Simulation summary

formula	space group	system	functional	remark	result	observed
SnZnTe2	P6_3mc, No. 186	two-dimensional crystal, 1 ML	evGW0@PBEsol	-	calculated direct gap E_g,dir 2.510 eV	-
Sc6Sn2Si	P-62m, No. 189	-	DFT-LDA	doubtful: it includes the strain energy of another functional's geometry	E_f -0.64 eV per atom	-
SrYAuSe3	P21/m	(010) surface, 8.2 Å film	HSE06 hybrid DFT	-	electron affinity (EA) 3.37 eV	-
delta-tungsten mononitride	P-6m2, No. 187	ruthenium replacing tungsten (Ru_W), site fraction 1/18	r2SCAN meta-GGA	-	substitution energy -0.18 eV	-
Ag3Al(11-20) slab	P-6m2, No. 187	5.8 Å thin film	HSE06 hybrid DFT	doubtful	average DOS within approximately ±0.2 eV of the Fermi level 0.271 states/eV per atom	-
SrMg2As2(10-11) slab	P-3m1, No. 164	16.9 Å thin film	BEEF-vdW	-	E_surf 0.55 J/m2	-
lanthanum vanadate	P2_1/c, No. 14	-	optB86b-vdW+U	-	calculated largest eigenvalue gap in the neighborhood of the Fermi level 3.918 eV; calculated ε(lowest unoccupied) − ε(highest occupied) 3.918 eV	optical gap 3.4 eV (roughly, from a Tauc plot that assumes an indirect gap, at room temperature, by diffuse reflectance, on a polycrystal)
Sc2RuBi	P4/mmm	(110) surface, 4.6 Å film	r2SCAN meta-GGA	-	vacuum work function 4.03 eV	-